Crystal; Space group; System; observed; Method; Remark; Result
Ca5ZnO6; P-6m2; +3% biaxial strain in the (0001) plane, other dimensions held; -; PBE+D3; -; calculated smallest direct gap 2.404 eV
TaMo5N6; C2/m; +2.4% uniaxial strain along [010], other dimensions held; -; PBEsol; -; "mean distance to the nearest neighbour 2.169 Å; shortest distance from N to its first shell of neighbours 2.154 Å; longest distance from N to its first shell of neighbours 2.222 Å"
Sr2FeNbO6 (strontium iron niobate); P4/mmm; +1.5% biaxial strain in the (110) plane; -; r2SCAN; -; "lattice constant a 3.974 Å; lattice constant c 8.178 Å; density 5.401 g/cm³; mean distance to the nearest neighbour 2.119 Å; shortest distance from Nb to its first shell of neighbours 1.966 Å; longest distance from Nb to its first shell of neighbours 1.987 Å"
YSc2In3N6; P4mm; P4mm order with 0% unlike pairs; -; PBEsol; -; energy relative to the P4mm order with 40% unlike pairs -8.962 meV/atom
PbZn5Se6; P3m1; -; -; GLLB-SC; -; electron effective mass 0.86 m_e
NbRu2Al; Fm-3m; -; -; LDA (VWN); -; density of states within about 0.2 eV of the Fermi level 0.080 states/eV per atom
Hf2CN; R-3m; +0.5% biaxial strain in the (0001) plane; -; PBEsol; -; volume 12 Å³/atom
CuAlCl4 (cuprous aluminum chloride); P2/m; +2.4% uniaxial strain along [100]; unstrained CuAlCl4 (Pna21): volume 25.06 Å³/atom (293 K, diffraction); PBE+D3(BJ); -; volume 21 Å³/atom
Rb3Au3Sb2; R-3m; -; -; PBE; doubtful; electron effective mass 0.38 m_e
Ba2LaTaS6; Fm-3m; at 4 GPa; -; PBEsol; -; calculated smallest direct gap 0.508 eV
MgZn5Se3Te3; P3m1; +2.25% shear strain between [11-20] and [0001]; -; vdW-DF-cx; doubtful: the differences between the cells may be largely numerical noise or rounding; electron effective mass 0.12 m_e
Al2AsSb; R3m; +0.75% biaxial strain in the (0001) plane; -; LDA; -; strain normal to the (0001) plane -0.411 %
IrRu3; Cmmm; at 4 GPa; -; vdW-DF-cx; -; magnetic moment 0.5 μB/atom
MoGeSi; I4mm; +1% biaxial strain in the (001) plane; -; PET-MAD-S 1.6 (machine-learned potential); -; volume 14 Å³/atom
MoSeTe; P-6m2; +1% biaxial strain in the (0001) plane; -; PBE+D3(BJ); -; "lattice constant a 3.417 Å; lattice constant c 13.15 Å; density 7.554 g/cm³; mean distance to the nearest neighbour 2.631 Å; shortest distance from Te to its first shell of neighbours 2.704 Å; longest distance from Te to its first shell of neighbours 2.704 Å"
HfZrS3O; Amm2; -; -; SevenNet-l3i5 (machine-learned potential); -; formation energy -1.9 eV/atom